KSbS2 (C2/c): calculated and measured properties

Lattice thermal conductivity at 300 K
- lab: 1.58 W/(m K) (thermal conductivity, 300 K)
- calculated, GGA-PBEsol: 1.25 W/(m K)
- calculated, PET-MAD-S 1.6 (machine-learned potential): 1.195 W/(m K)
- calculated, PET-MAD-S 1.6+D3(BJ) (machine-learned potential): 1.567 W/(m K)
- calculated, Boltzmann equation in PET-MAD, on a structure that the potential relaxed and DFT didn't, by the Boltzmann equation in a learned potential: 1.22 W/(m K)
- calculated, r2SCAN meta-GGA: 1.335 W/(m K)
- calculated, r2SCAN+rVV10: 1.7 W/(m K)

Density
- lab: 3.26 g/cm³ (monoclinic, X-ray density)
- calculated, r2SCAN+rVV10: 3.26 g/cm³
- calculated, GGA-PBE: 2.99 g/cm³
- calculated, vdW-DF-cx: 3.26 g/cm³
- calculated, GGA-PBEsol: 3.26 g/cm³
- calculated, HSEsol: 3.27 g/cm³
- calculated, HSE06 hybrid DFT: 3.07 g/cm³
- calculated, derived from the RPA on the volume (on r2SCAN's orbitals): 3.27 g/cm³
- calculated, r2SCAN meta-GGA: 3.13 g/cm³
- calculated, HSE06+D3: 3.45 g/cm³

Band gap
- lab: 1.67 eV (polycrystal, 300 K, database entry flagged as not calculated)
- calculated, r2SCAN meta-GGA: 1.82 eV
- calculated, B1WC: 2.40 eV
- calculated, PBEsol+D3: 1.29 eV
- calculated, GGA-PBE: 1.61 eV
- calculated, DD-RSH-CAM with spin-orbit coupling: 2.64 eV
- calculated, an optimally tuned hybrid with spin-orbit coupling: 2.58 eV
- calculated, HSE06+D3: 2.06 eV
- calculated, BEEF-vdW: 1.75 eV
- calculated, HSE06 hybrid DFT: 2.21 eV
- calculated, DFT-LDA: 1.42 eV
- calculated, HSEsol: 2.12 eV
- calculated, GGA-PBEsol: 1.36 eV
- calculated, DD-r2SCANH with spin-orbit coupling: 2.76 eV
- calculated, PBE0@PBE: 2.97 eV